DFT results

MoAgNi2 in I-4m2, no. 119 by LDA (remark: doubtful: it includes the strain energy of another functional's geometry) => formation enthalpy 0.3 eV atom⁻¹
GaCl in Cmcm, no. 63, +1.6% uniaxial strain along [001], other dimensions held by rVV10 => wavenumber of the lowest-lying optical phonon at the Brillouin zone centre (negative if imaginary) 51.99 cm⁻¹
In2Ga2S3Se in R3m, -1% biaxial strain in the (0001) plane by HSE06+D3(BJ) => theoretical lowest direct band-gap energy E_dir 1.882 eV, strain energy Es 1.765 meV per atom, mean in-plane stress (negative in compression) -1.213 GPa
BaNiO3 in P63mc, +3% uniaxial strain along [11-20] by PET-OMat-S (machine-learned potential) => cell volume per atom 14 Å³ per atom; vs measured: unstrained BaNiO3 (P63mc): volume = 13.20 Å³/atom (diffraction)
Hf8In in I4/mmm, no. 139 by HSE06 => cell volume per atom 23 Å³ per atom
Pd2Ga3 in P-3m1 by PBEsol => cell volume per atom 16 Å³ per atom
BaIrRhO6 in P312, no. 149 by LDA => mean density of states in a window of roughly ±0.2 eV centred on EF 0.635 states/eV per atom
ZrCuAl in P63/mmc, no. 194 by PBEsol => ab-plane ρ × λ 15.70 10⁻¹⁶ Ω m², c-axis resistivity–mean free path product 7.527 10⁻¹⁶ Ω m², Voigt-Reuss-Hill Poisson ratio ν_VRH 0.280, polycrystalline longitudinal sound velocity 5.888 km s⁻¹, vt (polycrystal) 3.255 km s⁻¹, Debye temperature ΘD from the average sound velocity 424.5 K
MgScCo2Ni2 in Imm2, no. 44 by PBEsol => mixing enthalpy with respect to F-43m MgScNi4 and F-43m MgScCo4 20.02 meV per atom, Voigt-Reuss-Hill Poisson ratio ν_VRH 0.285, polycrystalline longitudinal sound velocity 6.167 km s⁻¹, vt (polycrystal) 3.384 km s⁻¹, Debye temperature ΘD from the average sound velocity 479.7 K
NbV3CN3 in P3m1, no. 156 by PBEsol (remark: doubtful: the average over energy may be far from the value at the Fermi level itself, and can even change the other way) => mean density of states in a window of roughly ±0.2 eV centred on EF 0.430 states/eV per atom
LaMnCo2 in R-3m, no. 166 by optPBE-vdW => net magnetization 0.9 μB/atom
TaGa2 in P4/mmm, no. 123 by AM05 => mean density of states in a window of roughly ±0.4 eV centred on EF 0.518 states/eV per atom
Al5P3Bi2 in R3m, no. 160 by HSE06 (remark: without LO-TO splitting) => top zone-centre optical mode 444 cm⁻¹
Zr6Ti4AgAu in I4/mmm by HSE06 => cell volume per atom 20 Å³ per atom
SrO2 in Cmcm, no. 63 by r2SCAN+D4 => cell volume per atom 17 Å³ per atom; vs measured: SrO2 (I4/mmm): volume = 13.76 Å³/atom (diffraction)
CaPdF6 in Fm-3m, no. 225, on the lattice of SrPdF6 by HSE06 => theoretical band gap 4.3 eV
NiPtO3 in R-3, no. 148 by CHGNet 0.3.0 (machine-learned potential) => incompressibility 145 GPa
Na4AuHCl2 in P2/m, no. 10 by r²SCAN => harmonic mean of the directional hole effective masses 0.513 m0
In4GaN3As2 in R3m by PBEsol (remark: without LO-TO splitting) => top zone-centre optical mode 524 cm⁻¹
TiNbMoZn in P4mm, no. 99 by r²SCAN (remark: without LO-TO splitting) => top zone-centre optical mode 274 cm⁻¹
Al2TeSe4 in I4/m, -1% biaxial strain in the (001) plane by HSE06 => theoretical band gap 2.2 eV
V2Fe in P-3m1, no. 164 by HSE06 => cell volume per atom 12 Å³ per atom
CsKTl2O2 in Cm, no. 8 by r2SCAN+D3(BJ) => electron band mass 0.47 m0
Ag4Pt2GaGe in P-6m2, no. 187 by SevenNet-l3i5 (machine-learned potential) => wavenumber of the lowest-lying optical phonon at the Brillouin zone centre (negative if imaginary) 47.19 cm⁻¹